Simulation summary

In the lab, ScB2 (P6/mmm) shows a bulk modulus of 196 GPa (powder, high-pressure X-ray diffraction). With RPBE, we obtain for AlB2-type scandium diboride a bulk modulus of 182 GPa.
Measurements on ZrGeO4 (I41/a) find a bulk modulus of 238 GPa. Calculations on scheelite zirconium germanate with BLYP yield a bulk modulus of 187 GPa.
As measured, Li (Im-3m) has a bulk modulus of 11.8 GPa (298 K, isothermal). With vdW-DF-cx, we obtain for Li [Im-3m] a bulk modulus of 13 GPa.
Experiment gives GdFeO3 (Pnma) a bulk modulus of 182 GPa (GdFeO3-type perovskite, isothermal, from high-pressure compression). Calculations on GdFeO3 (gadolinium orthoferrite) [No. 62] with PBE+U yield a bulk modulus of 168 GPa.
As measured, V2O3 (R-3c) has a bulk modulus of 170.4 GPa (α-Al2O3 type (trigonal), single crystal, 298 K, adiabatic, Hill average, ultrasonic pulse). Calculations on rhombohedral vanadium sesquioxide with GGA-PBE yield a bulk modulus of 206 GPa.
In the lab, KMnF3 (Pm-3m) shows a bulk modulus of 64.9 GPa (adiabatic). Calculations on cubic perovskite potassium manganese fluoride with RPBE yield a bulk modulus of 51 GPa.
In the lab, ZrC (Fm-3m) shows a bulk modulus of 220 GPa (single crystal, 298 K). With r2SCAN, Reuss's bound at 300 K, we obtain for rock-salt zirconium carbide [No. 225] a bulk modulus of 224 GPa.
With GGA-PBE, we obtain for Tl3AsSe3 (thallium arsenic selenide) [No. 160] a bulk modulus of 12 GPa.
Experimentally, Sb2Te3 (R-3m) has a bulk modulus of 40 GPa (equation of state with B' = 4.0). With LDA, we obtain for alpha-antimony telluride a bulk modulus of 44 GPa.
Experiment gives LiF (Fm-3m) a bulk modulus of 67.1 GPa. With r2SCAN, Reuss's bound at 300 K, we obtain for LiF (lithium fluoride) a bulk modulus of 66 GPa.
With HSE06+D3, we obtain for PbBrF [P4/nmm] a bulk modulus of 50 GPa.
When CoP3 (Im-3) is measured, the bulk modulus is 152 GPa (skutterudite). With OFR2, we obtain for CoP3 [Im-3] a bulk modulus of 159 GPa.